{"compound": "Nb", "space_group": "Im-3m", "method": "AM05", "atomic volume [Å³/atom]": 18, "experiment": "volume 17.98 Å³/atom (diffraction)"}
{"compound": "AlVO4", "space_group": "Cmmm", "method": "MACE-MPA-0+D3(BJ) (machine-learned potential)", "atomic volume [Å³/atom]": 9}
{"compound": "ScVC2", "space_group": "R-3m", "system": "(10-10) biaxial strain, ε = -2.4%", "method": "PBE", "atomic volume [Å³/atom]": 10}
{"compound": "SnPtSe4", "space_group": "P-3m1", "method": "LDA", "atomic volume [Å³/atom]": 22}
{"compound": "Si5Ge2Sn3", "space_group": "Cm", "system": "(001) biaxial strain, ε = +3%", "method": "GFN1-xTB (tight binding)", "atomic volume [Å³/atom]": 26}
{"compound": "PdPtGe2", "space_group": "P4mm", "system": "started as Pmm2", "method": "MACE-MPA-0 (machine-learned potential)", "atomic volume [Å³/atom]": 16}
{"compound": "HfCo6Ge4Si2", "space_group": "P-6m2", "system": "-2% biaxial strain in the (11-20) plane", "method": "MACE-MPA-0 (machine-learned potential)", "atomic volume [Å³/atom]": 13}
{"compound": "Ge5SiN8", "space_group": "R-3m", "method": "PBE", "atomic volume [Å³/atom]": 10}
{"compound": "InGaAlAs3", "space_group": "P3m1", "method": "SevenNet-0 (machine-learned potential)", "atomic volume [Å³/atom]": 26}
{"compound": "V2SnPbH2", "space_group": "Pmm2", "method": "PBE", "remark": "doubtful", "atomic volume [Å³/atom]": 14}
{"compound": "Pt6CoNiSi8", "space_group": "Cm", "method": "PBE", "atomic volume [Å³/atom]": 15}
{"compound": "InAlP2", "space_group": "P3m1", "method": "PBE+D3", "atomic volume [Å³/atom]": 23}
{"compound": "LuN", "space_group": "Fm-3m", "method": "MS2", "atomic volume [Å³/atom]": 13, "experiment": "volume 13.53 Å³/atom (diffraction)"}
{"compound": "Sc2O3", "space_group": "R3m", "system": "-1.2% uniaxial strain along [11-20]", "method": "CHGNet 0.3.0 (machine-learned potential)", "atomic volume [Å³/atom]": 13, "experiment": "unstrained Sc2O3 (Ia-3): volume 11.96 Å³/atom (diffraction)"}
{"compound": "ZrTi2GeO8", "space_group": "Cm", "method": "LDA", "atomic volume [Å³/atom]": 12}
{"compound": "SnZr2CGe2", "space_group": "I-4m2", "method": "PBE", "atomic volume [Å³/atom]": 24}